GGA-PBEsol predicts that InGa3P3As (space group Amm2) (-0.5% uniaxial deformation along [001]) has an energy relative to the unstrained cell of 0.137 meV/atom and a uniaxial stress, positive in tension of -0.397 GPa.

optPBE-vdW gives TiVMoRuN2 (space group C2) a density of states within about 0.4 eV of the Fermi level of 0.682 states/eV per atom and an energy of mixing from Ti2MoRuN2 and V2MoRuN2 in the Imm2 structure of -4.924 meV/atom.

GGA-PBEsol predicts that MgGa5 (space group P-62m) (remark: without LO-TO splitting) has a highest zone-center phonon of 214 cm⁻¹.

DFT-LDA predicts that Nb (space group Im-3m) has a volume of 17 Å³ per atom. Measurements on it find a volume of 18.56 Å³/atom (diffraction).

DFT-LDA gives InGa2AsSb2 (space group P3m1) (-3.6% (0001) biaxial strain, out-of-plane dimension fixed) a computed band gap of 0.0 eV.

HSE gives Ca4PbTe5 (space group I4/mmm) (remark: without LO-TO splitting) a highest zone-center phonon of 186 cm⁻¹.

HSE gives Lu3TaO7 (space group C2221) (on the lattice of La3TaO7) a computed band gap of 5.0 eV.

HSE predicts that CaLa2Ga3 (space group P4/mmm) has a bulk modulus of 49 GPa.

r2SCAN+D3(BJ)-ATM gives TiAlO3 (space group R-3) (+1% equibiaxial strain in (0001)) a magnetic moment of 0.2 μB per atom.

GGA-PBEsol gives BaSrAsSbO6 (space group Cm) a computed smallest direct gap of 1.857 eV.

r²SCAN gives HfGa2Al (space group I4/mmm) a volume of 17 Å³ per atom.

rev-vdW-DF2 gives Al2ZrN2 (space group C2/m) a density of states within about 0.4 eV of the Fermi level of 0.248 states/eV per atom.